We ran HSEsol on ordered ScFeSi0.75Ge0.25 (Pm) and found that its computed band gap is 0.0 eV.
We ran GGA-PBEsol on TaNb2In (P2/c) (2 + 2 superlattice) and found that its density of states within about 0.4 eV of the Fermi level is 0.764 states/eV per atom.
We ran GGA-PBEsol on NiZr (P2_1/m) and found that its formation energy is -0.5 eV/atom. Measurements on NiZr (Cmcm) find a formation enthalpy of -101 kJ/mol (give or take 0.016, by direct synthesis calorimetry).
We ran OFR2 on Ti4Sn2CP (P-3m1) (1 + 1 superlattice) and found that its density of states within about 0.4 eV of the Fermi level is 0.602 states/eV per atom.
When TaNi4Zn (F-43m) is calculated with GGA-PBEsol, the density of states within about 0.4 eV of the Fermi level is 0.787 states/eV per atom, the shear modulus (Hill average) is 98.03 GPa, the Young's modulus (Hill average) is 256.6 GPa, the elastic constant C11 is 320.9 GPa, the elastic constant C12 is 174.5 GPa and the elastic constant C44 is 119.2 GPa.
We ran AM05 on W2IrRh (Pmma) (2 + 2 superlattice) and found that its volume is 14 Å³/atom.
We ran CAM-B3LYP on ZnGa2Se2S2 (Cmm2) (1 + 1 superlattice) and found that its computed band gap is 4.9 eV.
When Fe3Co3Pt2 (Pmm2) (1 + 1 superlattice) is calculated with GGA-PBEsol, the mean distance from Fe to its 12 nearest neighbours is 2.566 Å.
When MoPd2 (I4/mmm) is calculated with GGA-PBEsol, the density of states within about 0.4 eV of the Fermi level is 0.744 states/eV per atom, the shear modulus (Hill average) is 106.4 GPa, the Young's modulus (Hill average) is 277.1 GPa, the elastic constant C11 is 422.8 GPa, the elastic constant C12 is 104.0 GPa and the elastic constant C13 is 173.4 GPa.
When HfSc2Au (P4/mmm) is calculated with PET-OMat-S (machine-learned potential), the volume is 21 Å³/atom.
When Sr2AlInSn3 (C2/m) (2 + 2 superlattice) is calculated with r²SCAN, the formation energy is -0.4 eV/atom.
When HfRh2AsP (P3m1) (1 + 1 superlattice) is calculated with PET-OMat-S (machine-learned potential), the elastic Debye temperature is 302.1 K.
We ran r²SCAN on NbPd2 (Immm) and found that its reflectance at 589 nm is 53.27 %, its refractive index at 589 nm is 3.473, its extinction coefficient at 589 nm is 3.118, its refractive index at 193 nm is 1.056 and its extinction coefficient at 193 nm is 2.453.
We ran r²SCAN on Ni4Si (I4/m) (remark: doubtful: it includes the strain energy of another functional's geometry) and found that its formation energy is -0.3 eV/atom.
We ran r2SCAN+rVV10 on Ba2AgIrS4 (Amm2) (2 + 2 superlattice) and found that its formation energy is -1.3 eV/atom.
We ran r²SCAN on ordered Hf0.5Zr0.5Te0.5Se0.5 (Pm) (2 + 2 superlattice) and found that its volume is 23 Å³/atom.